DFT results

| formula | symmetry | system | experiment | theory | cell volume per atom [Å^3/atom] |
|---|---|---|---|---|---|
| monoclinic InSe | C2/m | - | - | r2SCAN+rVV10 | 27 |
| HfMn$_2$V | Fm$\bar{3}$m | - | - | MACE-MPA-0 (machine-learned potential) | 14 |
| Ge$_2$ZrTiO$_6$ | R3m | [0001] axis strained uniaxially by -2.4% | - | optB88-vdW | 13 |
| PdCo$_2$Fe$_3$ | P4/mmm | - | - | PBE | 12 |
| AlNa$_3$SiSe | Ima2 | - | - | PBEsol | 25 |
| HCoSe2 | Cmcm | at 5 GPa | - | PET-OMat-S (machine-learned potential) | 16 |
| Ca$_2$SrF$_6$ | P$\bar{3}$m1 | - | - | PBEsol | 14 |
| In$_2$BAl$_2$As$_5$ | R3m | - | - | PET-MAD-S 1.6 (machine-learned potential) | 23 |
| TcAuAgCl$_6$ | R3 | - | - | rVV10 | 23 |
| manganese metal | Fm$\bar{3}$m | relaxed from fcc | Mn (I-43m): volume = 12.20 Å³/atom (diffraction) | MEAM (force field) | 13 |
| PbZnAg$_2$S$_4$ | I$\bar{4}$2m | - | - | SevenNet-0 (machine-learned potential) | 24 |
| CrWO$_6$ | P4mm | - | - | PBE | 14 |
| In$_3$PAsSb | Cm | - | - | RPBE+D3 | 30 |
| NiPt$_2$CoSi$_4$ | Pm | - | - | MACE-MPA-0 (machine-learned potential) | 14 |
| ZrTaN$_2$ | P3m1 | at a pressure of 6 GPa | - | optB88-vdW | 14 |
| TiSSe | P$\bar{3}$m1 | - | - | rev-vdW-DF2 | 20 |
| spinel Ti$_2$MnO$_4$ | - | [110] axis strained uniaxially by +1% | - | PBEsol | 11 |
| TiZrHf$_2$O$_8$ | P$\bar{4}$2m | (001) in-plane biaxial strain of +2.4% | - | PBEsol | 11 |
| BaCaH$_4$ | P$\bar{6}$m2 | - | - | PET-MAD-S 1.6 (machine-learned potential) | 14 |
| zinc-blende AlAs | F-43m | - | volume = 22.67 Å³/atom (diffraction) | PBEsol+D3(BJ) | 22 |
| Pd$_3$Rb$_2$Se$_4$ | Fddd | - | - | PBEsol | 26 |
| PbAg$_2$AsI | P3m1 | (0001) in-plane biaxial strain of -0.75% | - | PBEsol | 27 |
| Ga2Al2PAs3 | Cm | +2% uniaxial strain along [100] | - | PBE+D4 | 22 |
| Rh$_4$VScLi$_2$ | R$\bar{3}$m | - | - | PET-OMat-S (machine-learned potential) | 14 |
| Ti2GaAl | P4/mmm | - | - | PBEsol | 15 |
| Ni$_9$FeMn$_2$ | P4/mmm | - | - | MEAM (force field) | 11 |
| ZnMg$_2$O$_3$ | P$\bar{3}$m1 | (0001) in-plane biaxial strain of +2% | - | PET-OMat-S (machine-learned potential) | 10 |
| Al$_2$LaPrSi$_2$ | Imm2 | - | - | PBE | 22 |
| Mo2N | I41/amd | - | volume = 11.76 Å³/atom (diffraction) | PBE | 12 |
| Al$_2$TiLi$_3$O$_6$ | C2/m | - | - | PET-OMat-S (machine-learned potential) | 9 |
| NbTaN$_2$ | Pmmn | at a pressure of 5 GPa | - | PBE | 11 |
| InPbLi$_2$ | Fm$\bar{3}$m | - | - | PBEsol+D3(BJ) | 19 |